1. tetragonal Ru3CoNiAl5 (P4mm), P = 12 GPa: PBEsol volume 12 Å³/atom
2. W2P3 (C2/m): r2SCAN volume 16 Å³/atom
3. monoclinic Li2MgSiS2Te2 (C2): PET-OMat-S (machine-learned potential) volume 25 Å³/atom
4. monoclinic C7H12Cl6N6O6 (C2), P = 3 GPa: HSE06+D3(BJ) volume 10 Å³/atom; vs experiment: C7H12Cl6N6O6 (C2) at ambient pressure: volume = 12.30 Å³/atom (295 K, diffraction)
5. orthorhombic Sc2PbSb (Cmcm): r2SCAN volume 25 Å³/atom
6. C14 Laves phase TiCr2, biaxial ε_∥ = -1.5%, (10-10) plane: CHGNet 0.3.0 (machine-learned potential) volume 13 Å³/atom; vs experiment: unstrained TiCr2 (P63/mmc): volume = 14.05 Å³/atom (diffraction)
7. monoclinic CaSrO4 (C2/m), P = 12 GPa: LDA volume 11 Å³/atom
8. CFN (Imm2): r2SCAN+D4 volume 16 Å³/atom
9. orthorhombic LaAuO2 (Pnnm), biaxial ε_∥ = +1%, (010) plane: optB88-vdW volume 17 Å³/atom
10. rhombohedral Hg5Mg2Se7 (R-3m): PBEsol volume 22 Å³/atom
11. monoclinic Ag4HgGe2O7 (Cc): PBEsol volume 14 Å³/atom
12. monoclinic PdAu2F5 (C2/m): r2SCAN+D3(BJ) volume 15 Å³/atom